DFT results

Compound  Symmetry  Case  Theory  Result  experiment
hexagonal ZrO  -  +5.4% shear strain between [0001] and [1-100]  PBEsol  lowest zone-centre optic mode frequency (negative when imaginary) 186.4 cm-1  -
Cd3Zn2Se4Te  Cm  at 2 GPa  Stillinger-Weber (force field)  lowest zone-centre optic mode frequency (negative when imaginary) 58.11 cm-1  -
anti-ThCr2Si2-type La2BiO2  -  -  HSE12s  lowest zone-centre optic mode frequency (negative when imaginary) 57.11 cm-1  -
FeIn3  P4_2/mnm, #136  on the lattice of RuIn3  r2SCAN  lowest zone-centre optic mode frequency (negative when imaginary) 31.80 cm-1  -
ZrSi2C3  P3m1, #156  -  PBEsol  lowest zone-centre optic mode frequency (negative when imaginary) -55.55 cm-1  -
wurtzite-derived Mg2SbN3  Cmc2_1, #36  -2.4% uniaxial strain along [001]  PBEsol  lowest zone-centre optic mode frequency (negative when imaginary) 137.0 cm-1; mean phonon thermal conductivity κ_ph at a temperature of 300 K 35.29 W m-1 K-1; directionally averaged lattice thermal conductivity at 300 K without isotope scattering 36.49 W m-1 K-1  -
TlAlPAs  R3m, #160  -  LDA  lowest zone-centre optic mode frequency (negative when imaginary) 49.36 cm-1  -
Cs2WO4  I-42m, #121  -  r2SCAN  lowest zone-centre optic mode frequency (negative when imaginary) 18.25 cm-1; direction-averaged optical dielectric constant 2.096; isotropically averaged refractive index n(λ → ∞) 1.448; optical anisotropy Δn (n_e − n_o) -0.001  -
Sc2SiGeSe6  R3  -3% biaxial strain in the (0001) plane  HSE06+D3(BJ)  lowest zone-centre optic mode frequency (negative when imaginary) 89.31 cm-1  -
tetragonal YC2  I4/mmm  -1% uniaxial strain along [110]  N12  lowest zone-centre optic mode frequency (negative when imaginary) 329.1 cm-1  -
BeCd2Zn2Te5  R3m  on the lattice of BeHg2Zn2Te5  PBEsol  lowest zone-centre optic mode frequency (negative when imaginary) 23.23 cm-1  -
K2LiAgThO4  Cm, #8  -  HSE06  lowest zone-centre optic mode frequency (negative when imaginary) 63.63 cm-1  -
Ag2CdSnSe2Te2  Fmm2, #42  -  r2SCAN  lowest zone-centre optic mode frequency (negative when imaginary) 24.61 cm-1  -
Ag2MnSnSe4  I-42m, #121  on the lattice of Ag2CdSnSe4  r2SCAN  lowest zone-centre optic mode frequency (negative when imaginary) 37.28 cm-1  -
PdSe2F  C222_1, #20  +1% uniaxial strain along [100]  PBEsol  lowest zone-centre optic mode frequency (negative when imaginary) 56.23 cm-1  -
MnCo2Ge  Fm-3m, #225  at 7.5 GPa  r2SCAN  lowest zone-centre optic mode frequency (negative when imaginary) 237.9 cm-1  -
LiK2BiCl6  R3, #146  -  r2SCAN  lowest zone-centre optic mode frequency (negative when imaginary) 13.38 cm-1  -
Sc2YN3  P-3m1  -  LDA  lowest zone-centre optic mode frequency (negative when imaginary) 157.3 cm-1  -
NbNiSi  I4/mmm, #139  -  PBEsol  lowest zone-centre optic mode frequency (negative when imaginary) 158.1 cm-1; e-ph resistivity at 300 K (I ∥ ab) 33.73 uOhm cm; phonon-induced electrical resistivity in the c direction at 300 K 19.70 uOhm cm; λ_ep 0.229; electron MFP at 300 K 5.990 nm  -
matlockite-type PbFBr  -  -  r2SCAN  lowest zone-centre optic mode frequency (negative when imaginary) 37.77 cm-1  -
BaNi3  R-3m, #166  +1% uniaxial strain along [0001]  PET-OMat-S (machine-learned potential)  lowest zone-centre optic mode frequency (negative when imaginary) 49.62 cm-1  -
Cd3Hg2Zn2Te7  R3m, #160  -  Stillinger-Weber (force field)  lowest zone-centre optic mode frequency (negative when imaginary) 18.80 cm-1  -
NiAl4Pb  P4/mmm, #123  -  LDA  lowest zone-centre optic mode frequency (negative when imaginary) 82.31 cm-1  -
Zn4S3Te  R3m, #160  -4.5% uniaxial strain along [0001]  PBEsol  lowest zone-centre optic mode frequency (negative when imaginary) 36.29 cm-1  -
GaScSeTe2  R-3m, #166  -  r²SCAN+rVV10  lowest zone-centre optic mode frequency (negative when imaginary) -56.44 cm-1  -
ZnTe  P6422  +2.4% biaxial strain in the (11-20) plane, other dimensions held  SevenNet-0+D3(BJ) (machine-learned potential)  lowest zone-centre optic mode frequency (negative when imaginary) 37.38 cm-1  -
Ti3Nb3Ir2  R32, #155  -  PBEsol  lowest zone-centre optic mode frequency (negative when imaginary) 122.7 cm-1; e-ph resistivity at 300 K (I ∥ ab) 30.66 uOhm cm; phonon-induced electrical resistivity in the c direction at 300 K 26.91 uOhm cm; λ_ep 0.303; electron MFP at 300 K 5.240 nm  -
Sc2BAlN4  P3m1, #156  -  SevenNet-l3i5 (machine-learned potential)  lowest zone-centre optic mode frequency (negative when imaginary) -352.6 cm-1  -
YGa  Cmcm  -  PET-MAD-S 1.6 (machine-learned potential)  lowest zone-centre optic mode frequency (negative when imaginary) 94.99 cm-1  -
InGa2BSb3P  Cm, #8  +2% biaxial strain in the (010) plane, other dimensions held  PBEsol  lowest zone-centre optic mode frequency (negative when imaginary) 36.87 cm-1  -
Lu2O3  C2/m, #12  -  r2SCAN  lowest zone-centre optic mode frequency (negative when imaginary) 51.24 cm-1; direction-averaged optical dielectric constant 4.152; isotropically averaged refractive index n(λ → ∞) 2.038  Lu2O3 (Ia-3): electronic permittivity = 4, refractive index = 1.9349 (single crystal, at 589.3 nm, small-prism refractometry)
montroydite (HgO)  Pnma, #62  -1% biaxial strain in the (001) plane  HSE06+D3  lowest zone-centre optic mode frequency (negative when imaginary) 35.91 cm-1  -